Simulation summary

LAK predicts that PtCu2Nb (No. 123) (at the lattice parameters of NbRu2Pt) has a density of states within about 0.2 eV of the Fermi level of 1.238 states/eV per atom and a mean Fermi velocity of 2.832 10⁵ m/s.
r2SCAN gives AlBi3O (No. 221) a volume of 24.1 Å³/atom.
DD-r²SCANH predicts that HfNa2I6 (No. 148) has a computed smallest direct gap of 4.065 eV.
rSCAN predicts that cubic barium zirconate (No. 221) (ε_[001] = +2%, uniaxial) has a computed band gap of 3.66 eV. When unstrained BaZrO3 (cubic perovskite, Pm-3m) is measured, the band gap is 5.3 eV.
PBEsol predicts that CaB2ZrO6 (No. 167) has a hole mass (harmonic mean over directions) of 2.141 m_e, a shear modulus (Hill average) of 45.02 GPa, a Young's modulus (Hill average) of 119.8 GPa, an elastic constant C11 of 233.0 GPa and an elastic constant C12 of 83.69 GPa.
r2SCAN gives La2PtCu (Amm2) a density of 8.815 g/cm³, a mean distance to the nearest neighbour of 2.960 Å, a lattice constant a of 4.560 Å, a lattice constant b of 4.017 Å, a lattice constant c of 11.03 Å and a mean distance from the Pt site to its 9 nearest neighbours of 3.049 Å.
PBEsol predicts that MgDyAlPb2 (P3m1) has a magnetic moment of 0.92 μB/atom.
PBEsol gives Li2GeMoN4 (No. 82) (ε_biax = +2% in the (001) plane, all other strains zero) an energy relative to the unstrained cell of 4.830 meV/atom and a mean in-plane stress, positive in tension of 3.139 GPa.
r²SCAN+D3(BJ) gives aluminum monosulfide (No. 194) (1.5 GPa) (remark: without LO-TO splitting) a highest zone-center phonon of 515 cm-1.
HSE06 predicts that NbTa2Li3O9 (No. 65) has a computed smallest direct gap of 3.834 eV.
LDA gives ZrSnPt3Se10 (P3m1) (at 1.5 GPa) a density of states within about 0.4 eV of the Fermi level of 0.222 states/eV per atom.
PBEsol gives MgBi4O8 (P-1) a lowest optical phonon at the zone centre (negative if imaginary) of 54.32 cm⁻¹.
r²SCAN+rVV10 predicts that Be3Zn2O5 (R3m) has a volume of 8.6 Å³/atom.
PBEsol gives Mo7Nb (No. 139) a lowest optical phonon at the zone centre (negative if imaginary) of 147.2 cm⁻¹, a resistivity from phonons at 300 K (in the basal plane) of 5.220 μΩ cm, a resistivity from phonons at 300 K (along c) of 5.427 μΩ cm, an electron-phonon coupling constant λ of 0.340 and an electrons' mean free path at 300 K of 14.39 nm.
PBEsol predicts that Al3GaInAs5 (No. 44) has a longitudinal speed of sound in a polycrystal of 5.121 km/s, a transverse speed of sound in a polycrystal of 2.872 km/s and an elastic Debye temperature of 330.8 K.
PBEsol predicts that Ru2Mo3Cr (No. 166) ((11-20) biaxial strain, ε = -1.2%) (remark: without LO-TO splitting) has a highest zone-center phonon of 408 cm-1.
HSE06 predicts that LiCa2PO (P4/mmm) has a computed band gap of 1.23 eV.
PBEsol predicts that InK3I4 (No. 139) has a volume of 42.1 Å³/atom.
PET-MAD-S 1.6 (machine-learned potential) predicts that Al4GaInAs6 (No. 156) has a shear modulus (Hill average) of 36.73 GPa, a Young's modulus (Hill average) of 92.92 GPa, an elastic constant C11 of 119.3 GPa, an elastic constant C12 of 45.36 GPa, an elastic constant C13 of 30.36 GPa and an elastic constant C33 of 141.8 GPa.
r²SCAN+SOC gives CuAuMg4 (No. 97) a density of states within about 0.2 eV of the Fermi level of 0.330 states/eV per atom.
PET-MAD-S 1.6+D3(BJ) (machine-learned potential) predicts that niobium pentoxide (No. 59) has a volume of 13.9 Å³/atom. As measured, Nb2O5 (C2/c) has a volume of 11.91 Å³/atom (diffraction).
r²SCAN+D3(BJ)-ATM predicts that Y2MgF8 (No. 12) (ε_[010] = +1.5%, uniaxial) has a volume of 12.9 Å³/atom.
HSE06 predicts that Rh3IrMn2Ta2 (No. 69) (remark: doubtful: it relaxed to a cell whose proportions differ from the given one's by over 8%) has a density of states within about 0.4 eV of the Fermi level of 0.329 states/eV per atom, a spin polarisation near the Fermi level of -66.14 %, a highest zone-centre vibration of the computed cell of 259.2 cm⁻¹, a largest spin moment on one atom of 4.148 μB and an energy of mixing from TaMnIr2 and TaMnRh2 in the P4/mmm structure of -7.428 meV/atom.
r2SCAN gives Nb2CrCN2 (Pm) a density of 7.577 g/cm³, a mean distance to the nearest neighbour of 2.151 Å and a mean distance from Cr to its 6 nearest neighbours of 2.127 Å.
HISS+SOC gives TiNbZr2Si4 (No. 6) a density of states within about 0.2 eV of the Fermi level of 0.351 states/eV per atom.
PBEsol predicts that AlWN2 (No. 156) has a density of 9.007 g/cm³, a mean distance to the nearest neighbour of 1.893 Å, a lattice constant a of 2.969 Å, a lattice constant c of 5.767 Å and a mean distance from the Al site to its 4 nearest neighbours of 1.849 Å.
PET-MAD-S 1.6 (machine-learned potential) predicts that Cs4SeTe (No. 123) has a shear modulus (Hill average) of 3.91 GPa, a Young's modulus (Hill average) of 10.57 GPa, an elastic constant C11 of 20.17 GPa, an elastic constant C12 of 8.10 GPa, an elastic constant C13 of 7.24 GPa and an elastic constant C33 of 19.96 GPa.
HISS predicts that CuZr2As4 (No. 115) has a volume of 18.3 Å³/atom.
PBEsol gives VAu3S3Se (No. 160) a hole mass (harmonic mean over directions) of 0.496 m_e, a shear modulus (Hill average) of 18.44 GPa, a Young's modulus (Hill average) of 48.21 GPa, an elastic constant C11 of 66.44 GPa and an elastic constant C12 of 29.25 GPa.
SCAN0 predicts that Mg3BeSe4 (No. 121) has a computed smallest direct gap of 4.858 eV.
PBEsol gives Pt4RhFe (No. 38) (at the lattice parameters of FeRhNi4) a lowest optical phonon at the zone centre (negative if imaginary) of 143.3 cm⁻¹.
HSE06 gives Al2NP (R3m) (remark: without LO-TO splitting) a highest zone-center phonon of 748 cm-1.